[DFT-HSE06] Na3Mn2SbO6 (space group #12): a-axis lattice constant = 5.499 Å, cell parameter along the b axis = 9.493 Å, c-axis lattice parameter = 5.719 Å, density = 4.668 g cm⁻³, average nearest-neighbor distance ⟨dNN⟩ = 2.132 Å, conventional unit cell angle β = 109.0 deg [lab value: a = 5.49, b = 9.484, c = 5.711 Å (298 K, powder X-ray diffraction, on the paper's own axes)]
[r2SCAN+SOC] SnVMoS6 (space group #156): total magnetic moment per atom = 0.12 μB/atom